HSE06@PBE gives monoclinic ordered Ga₀.₆Al₀.₄P₀.₈As₀.₂ [Cm, monoclinic] (+2% [001] uniaxial strain) a theoretical bandgap energy of 2.05 eV.

DFT (PBEsol) gives tetragonal ordered W₀.₅Mo₀.₅O₃ [P4/mmm, tetragonal] (P = 12 GPa) a length of lattice vector a of 3.742 Å, a unit-cell edge length c of 7.483 Å, a density ρ of 5.956 g/cm3, an avg. NN distance rNN of 1.868 Å, a min. O–1NN distance of 1.864 Å and a maximum first-shell bond length around oxygen of 1.877 Å.

PET-OMat-S (machine-learned potential) predicts that monoclinic Zn₅Pd₅Zr₂ [Cm, monoclinic] has a mean atomic volume of 16.4 Å3/atom.

PET-OMat-S (machine-learned potential) predicts that trigonal Al₃NPAs [P3m1, trigonal] (remark: without LO-TO splitting) has an ω_max(Γ) of 657 cm⁻¹.

DFT (PBE) gives tetragonal Sn₃Ti₂O₁₀ [P4̄2₁m, tetragonal] a lowest ω_opt(Γ) (< 0 if imaginary) of -129.9 cm⁻¹.

DFT (PBEsol) predicts that trigonal Ga₃InAl₂As₆ [P31m, trigonal] ((0001) plane strained biaxially by +1.6%) has a length of lattice vector a of 7.110 Å, a unit-cell edge length c of 6.615 Å, a density ρ of 4.745 g/cm3, an avg. NN distance rNN of 2.480 Å, a min. As–1NN distance of 2.456 Å and a maximum first-shell bond length around arsenic of 2.633 Å.

HSE06@PBE gives orthorhombic caesium lead bromide [Amm2, orthorhombic] (+1.2% [010] uniaxial strain) a theoretical bandgap energy of 2.34 eV.

DFT (PBEsol) predicts that orthorhombic GaCr₃B₄ [Pmmm, orthorhombic] ((001) plane strained biaxially by +1.2%) has a density of states within about 0.2 eV of the Fermi energy of 0.571 states/eV per atom, an elastic strain energy of 3.747 meV per atom and an average in-plane normal stress (+ tensile, − compressive) of 6.253 GPa.

DFT (PBE) gives tetragonal CdBa₄O₅ [I4/mmm, tetragonal] (lattice fixed to that of Ba₄SrO₅) an avg. NN distance rNN of 2.508 Å and a mean bond length between the Cd site and its 6 nearest neighbours of 2.620 Å.

PBE0 gives orthorhombic TiZr₂SiO₈ [Cmm2, orthorhombic] a theoretical smallest direct gap of 4.523 eV.

rev-vdW-DF2 predicts that B6N5P [R32] has a mean atomic volume of 10.0 Å3/atom.

SevenNet-l3i5 (machine-learned potential) predicts that Cs2Sn2Cl3Br3 [P4mm] (+0.8% uniaxial strain along [100]) has an elastic strain energy of 0.303 meV per atom and a uniaxial stress σ (positive in tension) of 0.314 GPa.

MEAM (force field) gives cubic cobalt metal [Fm3̄m, cubic] a mean atomic volume of 11.1 Å3/atom. Experiment gives it a volume of 11.13 Å³/atom (291 K, diffraction).

r2SCAN meta-GGA gives rhombohedral Bi₂Ag₄Ca [R3̄m, rhombohedral] (remark: doubtful: it includes the strain energy of another functional's geometry) a ΔEf of -0.21 eV atom⁻¹.

DFT (PBEsol) predicts that orthorhombic CdNa [Pmmn, orthorhombic] (-2.4% [100] uniaxial strain) has a density of states within about 0.2 eV of the Fermi energy of 0.381 states/eV per atom, an elastic strain energy of 2.637 meV per atom and a uniaxial stress σ (positive in tension) of -0.943 GPa.

PET-OMat-S (machine-learned potential) predicts that monoclinic ZnPdSr₂Si₆ [Cm, monoclinic] (P = 20 GPa) has a mean atomic volume of 16.0 Å3/atom.